Calculated properties

| crystal | symmetry | system | method | remark | theoretical band gap [eV] | lab value |
|---|---|---|---|---|---|---|
| Ru4O5 | Cmcm | - | HSE12s | - | 0.00 | - |
| tetragonal Ag3Sn2Sb | P4/mmm | - | hybrid DFT (HSE06) | - | 0.00 | - |
| monoclinic Ag2InSbSe4 | C2 | - | B1WC | - | 1.43 | - |
| tetragonal Ga2TeS | P4/mmm | constrained to the Al2TeS lattice | DFT-LDA | - | 0.00 | - |
| orthorhombic In4SiS3 | Pmmm | - | DFT (PBEsol) | doubtful: it relaxed to a cell whose proportions differ from the given one's by over 8% | 0.00 | - |
| In5N4P | R3m | +2% uniaxial strain along [11-20] | r2SCAN-L | - | 0.00 | - |
| ZrPt2Se3Te3 | P31m | - | HSE06+D3(BJ) | - | 0.84 | - |
| wurtzite InAs | - | - | PBE0 | - | 1.10 | InAs (wurtzite, P63mc): band gap = 0.44 eV (nanostructure, 300 K, polarized photocurrent spectroscopy) |
| Nb3GaN | Cmcm | +0.8% biaxial strain in the (001) plane | hybrid DFT (HSE06) | - | 0.00 | - |
| orthorhombic CoNiSi4 | Pmmn | (100) biaxial strain, ε = +1.5% | DFT (r2SCAN) | - | 0.00 | - |
| monoclinic Sc5Ni | C2/m | - | DFT-LDA | - | 0.00 | - |
| monoclinic K3AsP2 | C2/c | +1.6% strain along [100], no Poisson relaxation | DFT (r2SCAN) | - | 0.69 | - |
| monoclinic K3Ag2AuAs2 | C2/m | - | HSEsol | - | 1.47 | - |
| cubic TiMnCo4 | F-43m | (001) biaxial strain, ε = +3% | MN15-L | doubtful | 0.00 | - |
| cubic Pt2Li | Fd-3m | - | hybrid DFT (HSE06) | - | 0.00 | - |
| rhombohedral CoRh3Sb4S4 | R3 | constrained to the CoRh3As4S4 lattice | GW (G₀W₀@r2SCAN) | - | 1.33 | - |